DFT results

crystal & space group & system & theory & remark & result & experiment \\
\hline
AsClHg$_2$ & P3m1, trigonal & - & PW91 & - & electronic density of states near the Fermi level (within about 0.2 eV) 0.280 states/eV per atom; Fermi velocity averaged over the Fermi surface 6.698 10⁵ m/s & - \\
ordered Si$_{0.5}$Ge$_{0.2}$Sn$_{0.3}$ & Cm, monoclinic & +3% biaxial strain in the (001) plane & DFT (PBEsol) & doubtful: the k-mesh, or the interpolation on it, may be too coarse & electronic density of states near the Fermi level (within about 0.2 eV) 0.082 states/eV per atom & - \\
ordered Sn$_{0.5}$Si$_{0.5}$O$_2$ & Pmma, orthorhombic & at 1.5 GPa & HSE06@PBE & - & computed minimum direct band gap 4.335 eV & - \\
ordered Sc$_{0.75}$Ga$_{0.25}$N & R-3m, rhombohedral & -1.2% biaxial strain in the (0001) plane & DFT (PBE) & - & volume 11 A^3/atom & - \\
rock-salt indium monoselenide & - & - & DFT (PBEsol) & - & volume 25 A^3/atom & - \\
L10 AuNi & - & spins alternating (110) planes & r2SCAN+rVV10 & - & largest local magnetic moment (spin contribution) 0.550 Bohr magnetons & - \\
wurtzite silicon carbide & - & +0.8% biaxial strain in the (10-10) plane & PBE+D3 & - & computed minimum direct band gap 3.926 eV & unstrained SiC (3C, F-43m): smallest direct gap = 6.0 eV (298 K) \\
As$_2$NaSn$_2$ & R-3m, rhombohedral & +0.5% biaxial strain in the (0001) plane & BLYP & - & volume 30 A^3/atom & unstrained As2NaSn2 (R-3m): volume = 25.55 Å³/atom (diffraction) \\
ordered Hf$_{0.5}$Zr$_{0.5}$S$_2$ & I-4m2, tetragonal & - & DFT (PBEsol) & - & lowest ω$_{opt}$(Γ) (< 0 if imaginary) 30.71 1/cm & - \\
Li3BiCo2O6 & C2/m & - & PBE+U & - & a 5.373 Å; unit cell dimension b 9.337 Å; lattice constant c 5.248 Å; conventional unit-cell parameter β 109.3 deg & - \\
Al$_2$Hf & Fd-3m, cubic & - & DFT (PBE) & - & lowest ω$_{opt}$(Γ) (< 0 if imaginary) 113.1 1/cm & - \\
NaSb & P2$_1$/c, monoclinic & +3% uniaxial strain along [100], other dimensions held & DFT (PBE) & - & effective mass of electrons 0.23 m_e & - \\
GeO$_6$Si$_2$ & C222, orthorhombic & at 6 GPa & DFT (PBEsol) & - & volume 14 A^3/atom & - \\
Ag5CuBi2 & Pmm2 & - & PW91 & - & electronic density of states near the Fermi level (within about 0.2 eV) 0.378 states/eV per atom & - \\
ordered PbS$_{0.5}$Se$_{0.5}$ & R-3m, rhombohedral & at 4.5 GPa & DFT (PBE) & without LO-TO splitting & highest Γ-point phonon frequency 200 1/cm & - \\
zinc-blende CdTe & F-43m & +1% biaxial strain in the (110) plane & PET-OMAD-S (machine-learned potential) & - & lowest ω$_{opt}$(Γ) (< 0 if imaginary) 139.8 1/cm & - \\
Au$_2$O$_4$Pb & I4$_1$/a, tetragonal & - & PW91 & - & volume 15 A^3/atom & - \\
tetragonal germanium dioxide & - & at 4.5 GPa & mBJ & - & computed band gap 3.3 eV & GeO2 (rutile, P42/mnm) at ambient pressure: band gap = 4.68 eV (10 K, optical absorption) \\
Al$_3$Cu & C2/m, monoclinic & -1.2% uniaxial strain along [100] & DFT (PBE) & - & electronic density of states near the Fermi level (within about 0.2 eV) 0.339 states/eV per atom & - \\
MnCoNi6 & C2/m & +0.5% biaxial strain in the (001) plane & DFT (PBEsol) & - & electronic density of states near the Fermi level (within about 0.2 eV) 1.326 states/eV per atom; spin polarization ratio near the Fermi energy -64.01 %; largest local magnetic moment (spin contribution) 3.123 Bohr magnetons & - \\
tetragonal Zr2CaBaO6 & I-42m & - & DFT (PBE) & - & computed minimum direct band gap 3.827 eV & - \\
AlMnO$_3$ & P-1, triclinic & +2.4% biaxial strain in the (001) plane, other dimensions held & DFT (PBE) & - & mean nearest-neighbor separation 1.903 Å; shortest Mn–neighbor distance in the first coordination shell 1.895 Å; longest Mn bond length in the first coordination shell 2.268 Å & - \\
ordered W$_{0.5}$Mo$_{0.5}$O$_3$ & P2$_1$/m, monoclinic & P21/m order with 0% unlike pairs & rev-vdW-DF2 & - & volume 13 A^3/atom & - \\
Ti3SiO8 & C2/m & - & DFT (PBE) & - & volume 10 A^3/atom & - \\